DFT results

compound, space group, system, method, remark, result, experiment
CuGaTe2, R-3m, -, PBE, -, "near-Fermi-level density of states (DOS, window half-width ≈ 0.4 eV) 0.551 states/eV per atom", -
In, -, "(111) film, about 10 Å thick", LDA, doubtful, "near-Fermi-level density of states (DOS, window half-width ≈ 0.2 eV) 0.369 states/eV per atom", -
HgZn2Se3, Imm2, "(100) surface, 4.1 Å film", PET-OMAD-S (machine-learned potential), -, surface energy γ 0.26 J/m^2, -
ScGaAl2N4, Pm, "neutral N vacancy (next to 1 Al, 2 Ga and 1 Sc), 32-atom cell, from the pure elements", LDA, doubtful: it includes the strain energy of another functional's geometry, formation enthalpy 4.09 eV, -
CoPtGeSi, Pmn21, -, PW91, doubtful: it includes the strain energy of another functional's geometry, formation enthalpy -0.37 eV atom⁻¹, -
BaSrTiO4(100) surface, I4mm, 3.9 Å film, PBEsol, -, conduction band minimum below the vacuum level 1.19 eV, -
HfFeSe(110) surface, F-43m, 6.1 Å film, PBEsol, doubtful, electron work function 3.68 eV, -
SnGeS2Se2, Pm, "2D slab, 1 layer", LDA, doubtful: it includes the strain energy of another functional's geometry, formation enthalpy -0.26 eV atom⁻¹, -
YBiGa2O6, R3, -, PBEsol, -, orientationally averaged effective hole mass (harmonic average) 1.880 m0, -
ilmenite-type MgSnO3(0001) surface, R-3, 9.4 Å film, PET-OMAD-S+D3(BJ) (machine-learned potential), -, surface energy γ 1.37 J/m^2, -
Na2LiAg2F5, Imm2, -, PBE, -, formation enthalpy -2.01 eV atom⁻¹, -
Li4SSe, R-3m, "(11-20) surface, 4.2 Å film", LDA, -, ionisation energy 5.39 eV, -
ordered Ti0.75Zr0.25O2, Pmm2, "neutral Zr vacancy, 48-atom cell", PBE, -, calculated largest E_g near the Fermi energy 1.980 eV; calculated HOMO-LUMO gap 1.980 eV, -
ordered In0.5Al0.5As(10-10) surface, P-3m1, 6.7 Å film, r2SCAN, -, electron work function 5.22 eV, -
RhCu5Al6, Pmmm, "neutral Rh-on-Cu antisite (next to 8 Al, 5 Cu and 1 Rh), 24-atom cell, from the pure elements", PET-MAD-S 1.6 (machine-learned potential), -, formation enthalpy -2.10 eV, -
GaAlSb2, P3m1, "Sn substituting for Al (site 1 of 3), 1 in 12", PBEsol, doubtful, lattice parameter c 21.26 angstrom, -
α-GeSe, Pnma, "sheet, 3 layers", LDA, -, conduction band minimum below the vacuum level 3.90 eV, GeSe (Pnma): electron affinity = 4.27 eV (ionisation energy less the band gap)
Al2BP3(100) surface, I-4m2, 7.2 Å film, HSE06@PBE, -, calculated minimum direct band gap 1.836 eV, -
TaMoCN(11-20) surface, P-6m2, 10.8 Å film, r2SCAN, -, "near-Fermi-level density of states (DOS, window half-width ≈ 0.2 eV) 0.431 states/eV per atom", -
CaCO3, Pnma, -, r2SCAN, doubtful, orientationally averaged effective hole mass (harmonic average) 2.765 m0, -
ordered W0.5Mo0.5O3, Pmn21, "2D slab, 1 layer", HSE06@PBE, -, calculated minimum direct band gap 3.708 eV, -
stishovite (SiO2), P42/mnm, -, RPBE+D3, -, calculated bandgap energy 5.23 eV, "optical gap = 8.75 eV (single crystal, 290 K, optical absorption threshold)"
cubic AlN(110) surface, F-43m, 9.3 Å film, LAK, -, ionisation energy 5.86 eV, "AlN (P63mc): ionisation energy = 9.5 eV (air-exposed epitaxial film, unchanged after sputter and anneal, synchrotron ARUPS)"
CSi3, P3m1, -, r2SCAN, -, cell parameter a 3.405 angstrom; lattice parameter c 5.864 angstrom, -
MgScSe2I, I-4m2, "Ti-for-Sc substitution, 1 in 5", PBEsol, -, net μ_spin per cell 0.998 μ_B; largest single-site spin moment (m_max) 0.748 μ_B, -
InGa3Al2N6, P3m1, "neutral In-on-Ga antisite (site 2 of 3), 36-atom cell", TPSS, -, calculated largest E_g near the Fermi energy 1.155 eV; calculated HOMO-LUMO gap 1.155 eV, -
ZrSe2, -, 2D slab, PBEsol, -, conduction band minimum below the vacuum level 5.20 eV, -
CaCdF4, Pmmn, "(100) surface, 7.8 Å film", PBE+D3, -, conduction band minimum below the vacuum level 3.26 eV, -
HgZn2SeTe2, P3m1, -, Stillinger-Weber (force field), without LO-TO splitting, highest Γ-point phonon frequency 303 cm^-1, -
Bi3SbSeTe5, Cm, "2D slab, 2 layers", optB88-vdW, doubtful, conduction band minimum below the vacuum level 4.38 eV, -
CaCl2, -, "(001)-cut slab, about 10 Å thick, with Mg for the outermost Ca", LDA, -, ionisation energy 7.40 eV, -
GeCrTe3, R-3, -, PBE+D3(BJ), -, magnetization M 0.60 Bohr magnetons per atom, "net moment = 0.6 μB/atom (roughly, at 2 K, by SQUID magnetometry, on a single crystal)"